Simulation summary

With PBEsol, we obtain for HfY₂GeO₇ in Cm a bulk modulus of 113 GPa.
With rev-vdW-DF2, we obtain for Zr₂Si₄C₃Ge₃ in P3m1 a volume of 16.4 Å³ per atom.
Calculations on TaNbN2 in P-6m2 (+4.5% uniaxial strain along [11-20], other dimensions held) with TPSS yield a density of states within about 0.2 eV of the Fermi level of 0.066 states/eV per atom.
Calculations on Sn₂CoFe in P2/m with LDA yield a magnetic moment of 0.33 μB per atom.
Calculations on 2H-WSe₂ in P6₃/mmc (at 1.5 GPa) with PBE+D3(BJ) yield a static dielectric constant of 13.7. In the lab, WSe2 (P63/mmc) at ambient pressure shows a static permittivity of 9 (along c).
With PBE, we obtain for ordered Ta₀.₅Nb₀.₅P in Imm2 (+2.4% biaxial strain in the (010) plane, other dimensions held) a mean distance to the nearest neighbour of 2.576 Å, a shortest distance from Ta to its first shell of neighbours of 2.570 Å and a longest distance from Ta to its first shell of neighbours of 2.581 Å.
With PBEsol, we obtain for BaZrO2Cl2 in P4mm (at 4 GPa) a lattice constant a of 3.773 Å, a lattice constant c of 7.230 Å, a density of 5.347 g/cm³, a mean distance to the nearest neighbour of 2.468 Å, a shortest distance from Zr to its first shell of neighbours of 2.072 Å and a longest distance from Zr to its first shell of neighbours of 2.072 Å.
With PBEsol, we obtain for ZnK₄P₂ in C222₁ (+4.5% biaxial strain in the (001) plane) a volume of 32.3 Å³ per atom. When unstrained ZnK4P2 (R-3m) is measured, the volume is 34.53 Å³/atom (diffraction).
With PBEsol, we obtain for antiferrodistortive TiSrO₃ a volume of 11.8 Å³ per atom. Experiment gives it a volume of 11.84 Å³/atom (diffraction).
Calculations on GeBi₄Te₇ in P-3m1 (-1.5% biaxial strain in the (0001) plane) with rev-vdW-DF2 yield an energy relative to the unstrained cell of 3.146 meV/atom and a mean in-plane stress, positive in tension of -1.000 GPa.
Calculations on Sn₂InCuP₄ in I-4 with PBE yield a bulk modulus of 62 GPa.
With r²SCAN, we obtain for CrF₂ in P2₁/c a volume of 13.0 Å³ per atom. Experiment gives CrF2 (P21/c) a volume of 12.96 Å³/atom (diffraction).
Calculations on Ag₂Co₃Ce in P6/mmm with PBEsol (remark: doubtful) yield a formation energy of 0.18 eV per atom.
Calculations on a two-dimensional crystal of SnSSe with HSE06@PBE yield a calculated smallest direct gap of 1.256 eV.
With optB88-vdW, we obtain for MoReS3Se in P3m1 (-1% biaxial strain in the (0001) plane) a density of states within about 0.2 eV of the Fermi level of 0.362 states/eV per atom.
With r²SCAN, we obtain for HfIn₂MgO₆ in P-3m1 (+0.75% uniaxial strain along [11-20]) a mean transverse strain of -0.259 %.